## scandium vanadate (ScVO4) (P2/c, monoclinic)
HSE12s results
computed band gap: 3.75 eV
lab value: ScVO4 (I41/amd): optical gap 3.49 eV (77 K, lowest band of the luminescence excitation spectrum)